Calculated properties

Calculations on SrMo17C18 in R3m with AM05 yield a DOS within ~0.4 eV of EF of 0.399 states/eV per atom.
With r2SCAN, we obtain for the Mg_Zn defect (site 2 of 3) in Y2AgZn4Al3 in C222 (site fraction 1/12) a substitution energy of 0.66 eV.
With r²SCAN+SOC, we obtain for the Sn_Bi defect in Zr6FeBi2 in P31m (site fraction 1/6) (remark: doubtful: the cells may differ in a second way, such as a distortion that only some of them made, so their differences needn't come from the stated change) a DOS within ~0.4 eV of EF of 0.874 states/eV per atom.
Calculations on the (110) surface of YScRuAg in P4mm (7.0 Å film) with HSE06 (remark: doubtful: it includes the strain energy of another functional's geometry) yield a surface energy γ of 1.42 J/m^2.
With LDA, we obtain for NiSi in Pmmn a DOS within ~0.4 eV of EF of 0.285 states/eV per atom.
With WC, we obtain for a (110)-oriented surface of Ni2AuCu in P4mm (5.7 Å thick layer) a work function φ of 4.86 eV.
With HSE06, we obtain for a (110)-oriented surface of Ag3Cu7 in Pmmm (4.0 Å thick layer) a computed energy gap of 0.00 eV.
With PBEsol, we obtain for the N_O defect (site 4 of 6) in Ca2LaRuO6 in Pc (site fraction 1/24) (remark: not the ground state) a total magnetization of the cell of 9 μ_B and a largest single-site spin moment (m_max) of 1.622 μ_B.
Calculations on CaMg5Sn6 in C2/m with PBEsol yield a ΔHf of -0.26 eV per atom.
Calculations on Cs2BaSn2S4 in C2/m with PBEsol yield a ΔHf of -1.14 eV per atom.
Calculations on ZrTi3V2Si6 in Pm with SCAN+rVV10 yield a DOS within ~0.4 eV of EF of 0.600 states/eV per atom.
With rVV10, we obtain for rock-salt SnTe in Fm-3m a polycrystalline shear modulus in the Voigt-Reuss-Hill approximation of 26.99 GPa, an E_Hill of 66.36 GPa and a νH of 0.229. In experiments on it, the shear modulus is 20.8 GPa (isotropic average of measured elastic constants), the Young's modulus is 51.2 GPa (ultrasonic pulse echo) and the Poisson's ratio is 0.267 (isotropic average of measured elastic constants).
Calculations on Zr6Bi2SbO6 in Fmmm with MACE-MPA-0 (machine-learned potential) yield a polycrystalline shear modulus in the Voigt-Reuss-Hill approximation of 44.56 GPa, an E_Hill of 116.7 GPa, a highest Γ-point phonon frequency of the simulation cell of 498.1 cm^-1, an energy of mixing ΔE_mix (reference states: Zr2BiO2 and Zr2SbO2, both in space group I4/mmm) of 0.516 meV per atom, a νH of 0.309 and a longitudinal wave speed cL in a polycrystal of 4.471 km s⁻¹.
Calculations on a neutral C vacancy in Hf4GaC2Se in P-6m2 (32-atom cell) with HSE06 yield a DOS within ~0.4 eV of EF of 0.245 states/eV per atom.
Calculations on a (10-10)-oriented surface of RuIr2Co2 in P-3m1 (9.2 Å thick layer) with PBEsol yield an average distance from each atom to its closest neighbor of 2.462 Å, a distance between the top and bottom atomic planes of the slab of 8.212 Å and a minimum atomic pair distance r_min of 2.272 Å.
Calculations on a (101)-oriented surface of Ba3Ti2O6 in I4/mmm (11.7 Å thick layer) with PBEsol yield a work function φ of 1.71 eV.